Computed values

compound	symmetry	case	method	result	expt.
LiMg$_{6}$CrO$_{8}$	#123	-	PBE+U	unit-cell edge length a 4.193 angstrom; lattice parameter c 8.541 angstrom	-
SiGeC$_{14}$	#44	-	PBE	unit-cell edge length a 5.377 angstrom; b lattice parameter 5.458 angstrom; lattice parameter c 7.767 angstrom; calculated density 3.917 g/cm3; mean distance to the closest neighbouring atom 1.601 angstrom	-
EuCoC4	Pbam	-	PBE+U	unit-cell edge length a 4.969 angstrom; b lattice parameter 9.605 angstrom; lattice parameter c 5.502 angstrom	-
Nb3Si	I-4	-2.25% biaxial strain in the (001) plane	PBE	unit-cell edge length a 10.07 angstrom; lattice parameter c 5.258 angstrom; calculated density 7.638 g/cm3; mean distance to the closest neighbouring atom 2.574 angstrom; minimum first-shell distance around Si 2.584 angstrom; distance from silicon to the furthest atom in its first coordination sphere 3.141 angstrom	unstrained Nb3Si (Ni3P type): density = 7.3 g/cm³
In$_{2}$GaAlO$_{6}$	#187	(0001) in-plane biaxial strain of +0.5%	PBE	unit-cell edge length a 3.346 angstrom; lattice parameter c 12.07 angstrom; calculated density 5.995 g/cm3; mean distance to the closest neighbouring atom 1.986 angstrom; minimum first-shell distance around Al 1.884 angstrom; distance from aluminum to the furthest atom in its first coordination sphere 1.932 angstrom	-
TaCr5N6	P-6m2	+1.5% biaxial strain in the (0001) plane	PBE	unit-cell edge length a 2.787 angstrom; lattice parameter c 15.76 angstrom; calculated density 8.224 g/cm3; mean distance to the closest neighbouring atom 2.065 angstrom; minimum first-shell distance around Ta 2.187 angstrom; distance from tantalum to the furthest atom in its first coordination sphere 2.187 angstrom	-
K5CuSe3	P-62m	+1.5% biaxial strain in the (0001) plane	PBEsol	unit-cell edge length a 8.769 angstrom; lattice parameter c 4.834 angstrom; calculated density 2.558 g/cm3; mean distance to the closest neighbouring atom 2.879 angstrom; minimum first-shell distance around Se 2.406 angstrom; distance from selenium to the furthest atom in its first coordination sphere 2.406 angstrom	-
rutile GeO2	P42/mnm	+1.5% uniaxial strain along [001]	PBEsol	unit-cell edge length a 4.403 angstrom; lattice parameter c 2.930 angstrom; calculated density 6.118 g/cm3; mean distance to the closest neighbouring atom 1.899 angstrom; minimum first-shell distance around O 1.899 angstrom; distance from oxygen to the furthest atom in its first coordination sphere 1.905 angstrom	unstrained GeO2 (P42/mnm): a = 4.396 Å (298 K, X-ray powder diffraction); unstrained GeO2 (tetragonal, P42/mnm): density = 6.239 g/cm³ (298 K)
SnSi$_{3}$CGe$_{3}$	#6	(001) in-plane biaxial strain of +1%	r2SCAN	unit-cell edge length a 6.691 angstrom; b lattice parameter 3.818 angstrom; lattice parameter c 6.700 angstrom; calculated density 4.457 g/cm3; mean distance to the closest neighbouring atom 2.215 angstrom; minimum first-shell distance around Sn 2.263 angstrom	-
Cd3Bi2	Pn-3m	-	PBEsol	unit-cell edge length a 6.890 angstrom; calculated density 7.667 g/cm3; mean distance to the closest neighbouring atom 2.984 angstrom	-
SnGe$_{6}$Pb	#6	(100) in-plane biaxial strain of -1%	PBE	unit-cell edge length a 7.429 angstrom; b lattice parameter 4.225 angstrom; lattice parameter c 7.377 angstrom; calculated density 5.784 g/cm3; mean distance to the closest neighbouring atom 2.545 angstrom; minimum first-shell distance around Pb 2.684 angstrom	-
MgZn$_{3}$O$_{4}$	#156	-1% axial strain in the [0001] direction	PBEsol	unit-cell edge length a 3.262 angstrom; lattice parameter c 10.26 angstrom; calculated density 4.996 g/cm3; mean distance to the closest neighbouring atom 1.972 angstrom; minimum first-shell distance around Mg 1.962 angstrom; distance from magnesium to the furthest atom in its first coordination sphere 1.982 angstrom	-